Simulation summary

At the PBE0 level, tetragonal Pb2Pd (space group I4/mcm) shows a lattice constant a of 6.859 Å and a lattice constant c of 5.985 Å. As measured, it has a = 6.835, c = 5.821 Å (Fe2B type).

At the optB86b-vdW level, spinel V2FeO4 shows a net moment of 0.00 μB per atom. Measurements on V2FeO4 (Fd-3m) find a saturation moment per atom of 0.279 μB (spinel, 4.2 K).

According to GGA-PBE, zircon-type CrYO4 has an energy of formation of -2.64 eV per atom.

According to GGA-PBE, marcasite FeTe2 (space group Pnnm) has a net moment of 0.00 μB per atom.

At the BLYP level, wurtzite ZnO (space group P63mc) shows a volume of 12.7 Å³ per atom. When it is measured, the volume is 11.90 Å³/atom (298 K, diffraction).

According to vdW-DF3-opt2, orthorhombic NiLa (space group Cmcm) has a volume of 22.2 Å³ per atom.

According to DFT-LDA, hexagonal TaSi2 has a net moment of 0.00 μB per atom.

At the revPBE+D3 level, L21 SnTiCo2 shows a lattice constant a of 5.988 Å. In experiments on it, a = 6.076 Å (diffraction).

According to vdW-DF2, shandite-type Sn2Co3S2 has a volume of 17.8 Å³ per atom. In experiments on Sn2Co3S2 (R-3m), the volume is 15.54 Å³/atom (diffraction).

According to B3LYP, orthorhombic InGdBa2Se5 (space group Cmc21) has a calculated band gap of 2.38 eV. In experiments on it, the band gap is 2.24 eV (diffuse reflectance).

At the HSE level, orthorhombic KYTe2O6 (space group Pnma) shows an energy of formation of -1.93 eV per atom.

At the revTPSS level, Nb2CAs MAX phase shows a bulk modulus of 218 GPa. In experiments on Nb2CAs (P63/mmc), the bulk modulus is 224 GPa (295 K, synchrotron X-ray diffraction in a diamond anvil cell to 41 GPa).

At the PET-OMATPES (a learned potential that was trained on r2SCAN), at its own relaxed structure and not DFT's level, B2 MgLa shows an energy of formation of -0.12 eV per atom. In the lab, it shows a formation enthalpy of -24.3 kJ/mol (β-brass type, 292 K).

According to B3LYP, Ruddlesden–Popper Sr3Ti2O7 (space group I4/mmm) has a volume of 13.2 Å³ per atom. In the lab, it shows a volume of 12.92 Å³/atom (diffraction).

According to GGA-PBEsol, Rb5Li6B11O22 (space group C2) has an energy of formation of -2.39 eV per atom.

At the vdW-DF-cx level, A-type Ce2O3 shows a lattice constant a of 3.807 Å and a lattice constant c of 5.946 Å. Measurements on it find a = 3.893, c = 6.069 Å.

According to HSE, monoclinic WNiO4 (space group P2/c) (remark: without LO-TO splitting) has a top optical phonon of 915 cm⁻¹. Experiment gives it a highest zone-centre phonon of 890 cm⁻¹ (wolframite, monoclinic P2/c, powder, Raman spectroscopy).

At the HSEsol level, orthorhombic EuF3 shows a calculated least direct gap of 5.06 eV.

At the r²SCAN level, grossite Al4CaO7 shows a lattice constant b of 8.874 Å, a lattice constant c of 5.452 Å and a cell angle β of 106.35 degrees. Experimentally, it has a = 12.894, b = 8.89, c = 5.449 Å (powder, X-ray diffraction, on the paper's own axes).

According to BLYP, sinoite (Si2ON2) has an elastic constant C33 of 328 GPa, an elastic constant C44 of 135 GPa and an elastic constant C66 of 74.3 GPa.

At the SCAN level, tetragonal Pb2CsBr5 shows a volume of 34.8 Å³ per atom.

At the AM05 level, sphalerite-type CdSe shows an energy of formation of -0.59 eV per atom. Experiment gives CdSe (α, P63mc) a formation enthalpy of -136.6 kJ/mol (298.15 K, emf).

At the GGA-PBEsol level, monoclinic In2Li2SiS6 (space group Cc) shows an energy of formation of -0.88 eV per atom.

According to vdW-DF2, SmScO3 (space group Pnma) has a lattice constant a of 5.898 Å, a lattice constant b of 8.140 Å and a lattice constant c of 5.630 Å. Experiment gives it a = 5.762, b = 7.967, c = 5.534 Å (diffraction, on the paper's own axes).

According to LAK, trigonal Bi2Mg3 has a volume of 29.1 Å³ per atom.

At the rev-vdW-DF2 level, hcp Sc shows a volume of 23.9 Å³ per atom. In the lab, it shows a volume of 25.00 Å³/atom (diffraction).

At the r2SCAN+D4 level, orthorhombic ScGdS3 (space group Pnma) shows a calculated least direct gap of 2.08 eV. In experiments on it, the band gap is 2.1 eV (optical band gap).

At the optB86b-vdW level, trigonal In3Pd2 (space group P-3m1) shows an energy of formation of -0.46 eV per atom. In the lab, it shows a formation enthalpy of -285 kJ/mol (at 300 K, by direct drop calorimetry).

At the B3LYP level, pyrite FeS2 (space group Pa-3) (on the r2SCAN structure) shows a calculated band gap of 2.64 eV.

At the GGA-PBEsol level, orthorhombic AuLa (space group Pnma) shows a volume of 26.5 Å³ per atom.

At the HSE level, trigonal Mn2SrAs2 (space group P-3m1) shows an energy of formation of -0.95 eV per atom.

According to HSE06+D3, rhombohedral Th3N4 (space group R-3m) has a calculated least direct gap of 2.80 eV.